Computed values

| Crystal | Space group | System | Method | Remark | Result | experimental value |
|---|---|---|---|---|---|---|
| Fe₃CoPd₃Ni₅ | Pmm2, #25 | - | MACE-MPA-0 (machine-learned potential) | - | polycrystalline shear modulus in the Voigt-Reuss-Hill approximation 88.00 GPa; aggregate Young's modulus Y (VRH) 227.9 GPa; VRH Poisson's ratio 0.295; longitudinal sound speed in the polycrystalline material 5.702 km s⁻¹; transverse wave speed c_T in a polycrystalline solid 3.076 km s⁻¹; Debye temperature from elastic constants 440.7 K | - |
| MgHgCl₄ | - | two-dimensional structure | SCAN | doubtful: it includes the strain energy of another functional's geometry | formation energy from the elements -1.39 eV per atom | - |
| PtAg₃ | Pm-3m, #221 | biaxial ε_∥ = +2.25%, (001) plane | GGA-PBEsol | - | volume 16.2 Å³ per atom | - |
| rhodochrosite (MnCO3) | R-3c | spins alternating (0001) planes | GGA-PBE | - | ρ_calc 3.615 g cm⁻³; mean distance to the closest neighbouring atom 1.480 Å | MnCO3 (hexagonal, R-3c): density 3.7 g/cm³ (298 K) |
| Ge2SSe | Pmn21 | - | TASK | - | reciprocal of the direction-averaged inverse hole effective mass 0.297 mₑ | - |
| TaNb₄N₅ | Cm, #8 | -2% strain applied along the [001] axis | GGA-PBEsol | - | volume 10.5 Å³ per atom | - |
| Li4SrN2 | I41/amd | -1.5% biaxial strain in the (001) plane, other dimensions held | PET-MAD-S 1.6+D3(BJ) (machine-learned potential) | - | total energy per atom referenced to zero strain 2.724 meV atom⁻¹; average in-plane normal stress (+ tensile, − compressive) -2.218 GPa | - |
| Zr₂Pd₃AlCl₂ | I-4m2, #119 | under an applied pressure of 0.5 GPa | PBE+D3(BJ) | - | volume change -1.009 % | - |
| Li₂CdGeO₄ | C2/m, #12 | same cell size and shape as Li₂ZnGeO₄ | HSE06@PBE | - | computed VBM–CBM gap 3.96 eV | - |
| MoSeTe | P-6m2, #187 | - | PET-MAD-S 1.6+D3(BJ) (machine-learned potential) | - | lowest Γ-point phonon frequency excluding acoustic modes (imaginary reported as negative) 21.32 1/cm | - |
| ZrW | Cmmm | - | r²SCAN | - | K_0 174 GPa | - |
| CsCl-type CsI | Pm-3m, #221 | under an applied pressure of 8 GPa | GW (G0W0 from PBE) | - | computed VBM–CBM gap 5.07 eV | CsI (Pm-3m) at ambient pressure: band gap 6.2 eV |
| α-NaOH | - | +5.4% [100]/[010] shear strain | PET-OMAD-S+D3(BJ) (machine-learned potential) | - | total energy per atom referenced to zero strain -1.937 meV atom⁻¹; shear component of the stress tensor -0.264 GPa | - |
| MgCdIn₄Se₈ | F-43m, #216 | - | r²SCAN | - | volume 26.4 Å³ per atom | - |
| Mo2CuAl | P4/mmm | - | GGA-PBEsol | - | near-Fermi-level density of states (DOS, window half-width ≈ 0.2 eV) 0.501 states/eV per atom; average band velocity magnitude at E_F 5.533 10⁵ m/s | - |
| PdTe₂ | P-3m1, #164 | under an applied pressure of 3 GPa | PET-MAD-S 1.6 (machine-learned potential) | without LO-TO splitting | ω_max(Γ) 183 1/cm | - |
| Ti₂NbGe₆ | C222, #21 | biaxial ε_∥ = -2%, (010) plane | PET-OMat-S (machine-learned potential) | - | total energy per atom referenced to zero strain 12.58 meV atom⁻¹; average in-plane normal stress (+ tensile, − compressive) -6.329 GPa | - |
| Co3NiSi8 | C2/m | +0.5% uniaxial strain along [010] | GGA-PBEsol | - | near-Fermi-level density of states (DOS, window half-width ≈ 0.4 eV) 0.282 states/eV per atom; total energy per atom referenced to zero strain 0.214 meV atom⁻¹; tension-positive uniaxial stress 1.099 GPa | - |
| Mg₃ZnO₄ | P4/mmm, #123 | under an applied pressure of 5 GPa | GGA-PBEsol | - | length of lattice vector a 2.963 Å; c-axis lattice parameter 8.369 Å; ρ_calc 4.572 g cm⁻³; mean distance to the closest neighbouring atom 2.083 Å; shortest O–neighbor distance in the first coordination shell 2.070 Å; distance from oxygen to the furthest atom in its first coordination sphere 2.115 Å | - |
| TaZn₂ | P6₃/mmc, #194 | biaxial ε_∥ = +1%, (0001) plane | GGA-PBE | - | total energy per atom referenced to zero strain 2.446 meV atom⁻¹; average in-plane normal stress (+ tensile, − compressive) 2.820 GPa | - |
| BaSe3 | P-421m | -1.5% uniaxial strain along [100] | GGA-PBEsol | - | c-axis lattice parameter 4.146 Å; ρ_calc 5.793 g cm⁻³; mean distance to the closest neighbouring atom 2.624 Å; shortest Ba–neighbor distance in the first coordination shell 3.298 Å; distance from barium to the furthest atom in its first coordination sphere 4.146 Å; strain averaged over the two transverse directions 0.527 % | unstrained BaSe3 (BaS3 type, P-421m): density 5.52 g/cm³ (X-ray powder diffraction); unstrained BaSe3 (P-421m): a = 7.287, c = 4.252 Å (single crystal, single-crystal X-ray diffraction) |
| MgZn₃O₄ | P3m1, #156 | - | LDA | - | volume 11.5 Å³ per atom | - |
| wurtzite AlAs | P6₃mc, #186 | - | GGA-PBEsol | without LO-TO splitting | ω_max(Γ) 357 1/cm | AlAs (zinc blende, F-43m): highest zone-centre phonon 363 cm⁻¹ (Raman) |
| Au₂AlBC₂ | P-6m2, #187 | - | GGA-PBEsol | - | volume 12.3 Å³ per atom | - |
| ZrPtS₄ | P2/m, #10 | -1.5% strain applied along the [010] axis | PET-MAD-S 1.6+D3(BJ) (machine-learned potential) | - | volume 20.6 Å³ per atom | - |
| LiMnO₂ | P2/c, #13 | - | GGA-PBE | - | shortest Mn–neighbor distance in the first coordination shell 1.903 Å; distance from manganese to the furthest atom in its first coordination sphere 1.946 Å | - |
| Pt₆CoNiSi₈ | Cm, #8 | biaxial ε_∥ = +2%, (001) plane | GGA-PBEsol | - | volume 14.4 Å³ per atom | - |
| HfNbP₂ | P-6m2, #187 | -0.75% strain applied along the [1-100] axis | MACE-MPA-0 (machine-learned potential) | - | total energy per atom referenced to zero strain 0.298 meV atom⁻¹; tension-positive uniaxial stress -0.783 GPa | - |
| Ti6CN5 | C2/m | - | r²SCAN | - | shortest N–neighbor distance in the first coordination shell 2.112 Å; distance from nitrogen to the furthest atom in its first coordination sphere 2.177 Å | - |
| BaSrTi2O6 | P4/mmm | +2% uniaxial strain along [110] | GGA-PBEsol | - | electron band mass 0.58 mₑ | - |
| InSbPAs | Pmm2, #25 | biaxial ε_∥ = +1.5%, (010) plane | PW91 | doubtful | average band velocity magnitude at E_F 6.185 10⁵ m/s | - |
| alpha-GeTe | - | biaxial ε_∥ = -0.8%, (11-20) plane | LDA | - | total energy per atom referenced to zero strain 1.093 meV atom⁻¹; average in-plane normal stress (+ tensile, − compressive) -0.855 GPa | - |